DFT results

CaCu2P2 in I4/mmm
functional: PBEsol
remark: without LO-TO splitting
ω_max(Γ): 377 1/cm

hexagonal Cd2AsI in P-6m2, #187, under an applied pressure of 0.5 GPa
functional: r2SCAN
volume strain ε_V: -1.131 %

tetragonal CaK2H2Br2 in P4/mmm, #123
functional: MACE-MPA-0+D3(BJ) (machine-learned potential)
remark: without LO-TO splitting
ω_max(Γ): 1115 1/cm

hexagonal ordered GaTe0.5Se0.5 in P-6m2, #187, under an applied pressure of 1 GPa
functional: PBE+D3(BJ)
lowest zone-center optical phonon frequency (negative if imaginary): 27.29 1/cm

trigonal Zn5CdS6 in P3m1, #156, -1.5% isotropic strain within the (0001) plane
functional: Stillinger-Weber (force field)
total energy per atom referenced to zero strain: 3.101 meV atom⁻¹
avg. in-plane stress (+ = tension): -1.579 GPa

Au3Cu3Sn2 in Amm2
functional: r2SCAN
formation energy: 0.03 eV/atom

rhombohedral Nb2CSi in R-3m, #166
functional: r2SCAN
cell volume per atom: 14.2 Å3/atom

Li3Sb in P4/mmm
functional: PBEsol
average DOS within approximately ±0.2 eV of the Fermi level: 0.457 states/eV per atom
average electron speed at the Fermi level: 5.546 10⁵ m/s

tetragonal Ti2ZrSr3O9 in P4/mmm, #123, -1% isotropic strain within the (110) plane
functional: r2SCAN
remark: doubtful
direction-averaged hole mass m_h (harmonic mean): 1.261 m_0

rhombohedral InS in R3m, #160
functional: MACE-MPA-0+D3(BJ) (machine-learned potential)
cell volume per atom: 27.0 Å3/atom
expt.: InS (Pnnm): volume 23.29 Å³/atom (diffraction)

L10 ZnPd
functional: PBEsol
Debye temperature from elastic wave velocities: 337.4 K

monoclinic Zr3NbSi2Ge2 in Pm, #6
functional: PET-MAD-S 1.6 (machine-learned potential)
lowest zone-center optical phonon frequency (negative if imaginary): 114.1 1/cm

orthorhombic AlPtLa2Ge2 in Imm2, #44
functional: PBE
formation energy: -0.90 eV/atom

cubic perovskite SrNbO3 in Pm-3m
functional: SCAN
remark: doubtful
average DOS within approximately ±0.2 eV of the Fermi level: 0.234 states/eV per atom

cubic GaNi4CuSe8 in F-43m, #216, -1.5% isotropic strain within the (110) plane
functional: PBE
calculated energy gap: 0.00 eV

triclinic AlScGa2O6 in P1, #1, +0.5% isotropic strain within the (100) plane
functional: LDA
direction-averaged hole mass m_h (harmonic mean): 3.266 m_0

trigonal CaSr2O3 in P-3m1, #164, +2.4% isotropic strain within the (0001) plane
functional: PBEsol
calculated energy gap: 3.24 eV

orthorhombic CdSnSTe in Pmn21, #31
functional: rev-vdW-DF2
cell volume per atom: 30.7 Å3/atom

monoclinic Al7P3As4 in C2, #5, +2% isotropic strain within the (001) plane
functional: PBE
direction-averaged hole mass m_h (harmonic mean): 0.273 m_0
total energy per atom referenced to zero strain: 7.328 meV atom⁻¹
avg. in-plane stress (+ = tension): 2.611 GPa

trigonal PtSeTe in P3m1, #156, under an applied pressure of 1.5 GPa
functional: PBE+D3(BJ)
remark: without LO-TO splitting
ω_max(Γ): 192 1/cm

Ni2PClBr2, two-dimensional crystal
functional: PBE
average DOS within approximately ±0.2 eV of the Fermi level: 0.366 states/eV per atom
spin polarisation of the electronic states near the Fermi level: 1.64 %
largest local magnetic moment (spin contribution): 0.804 μ_B

rhombohedral GaInO3 in R-3, #148, +0.8% isotropic strain within the (0001) plane
functional: PBEsol
direction-averaged hole mass m_h (harmonic mean): 2.250 m_0
total energy per atom referenced to zero strain: 1.524 meV atom⁻¹
avg. in-plane stress (+ = tension): 2.949 GPa

rhombohedral H2TaNbO6 in R32, #155
functional: SevenNet-0 (machine-learned potential)
remark: without LO-TO splitting
ω_max(Γ): 1500 1/cm

monoclinic NiPt2IrSi4 in Pm, #6
functional: MACE-MPA-0 (machine-learned potential)
cell volume per atom: 14.3 Å3/atom

orthorhombic CuH2AsO4 in Pna21, #33, -1% strain applied along the [010] axis
functional: PBE
lattice parameter a: 7.175 angstrom
lattice parameter b: 8.106 angstrom
c-axis length: 7.109 angstrom
density ρ: 3.285 g/cm3
average distance from each atom to its closest neighbor: 1.377 angstrom
shortest O nearest-neighbour distance: 1.003 angstrom

2H-AlP
functional: PBE+D4
effective mass of electrons: 0.32 m_0

beta-MnO2 in P42/mnm, -1.5% biaxial strain in the (100) plane
functional: PBEsol
average DOS within approximately ±0.2 eV of the Fermi level: 0.215 states/eV per atom
largest local magnetic moment (spin contribution): 2.397 μ_B
total energy per atom referenced to zero strain: 2.141 meV atom⁻¹
avg. in-plane stress (+ = tension): -2.756 GPa
expt.: unstrained MnO2 (P42/mnm): ordered moment 2.34 μB (for Mn)

monoclinic Sn4InCuAu2 in P2/m, #10
functional: r2SCAN
formation energy: -0.02 eV/atom

cubic SnTiBa2O6 in Fm-3m, #225
functional: MACE-MPA-0+D3(BJ) (machine-learned potential)
cell volume per atom: 13.5 Å3/atom

TiCr3O6 in R3
functional: PBE+rVV10L
net spin moment: 0.20 μ_B/atom

gamma-Ni
functional: revPBE
cell volume per atom: 11.1 Å3/atom
expt.: volume 10.94 Å³/atom (diffraction)

hexagonal TaAs in P-6m2, #187
functional: PET-MAD-S 1.6 (machine-learned potential)
remark: without LO-TO splitting
ω_max(Γ): 253 1/cm
expt.: TaAs (non-centrosymmetric body-centred tetragonal, I41md): highest zone-centre phonon 260.9 cm⁻¹ (single crystal, 300 K, polarized Raman scattering)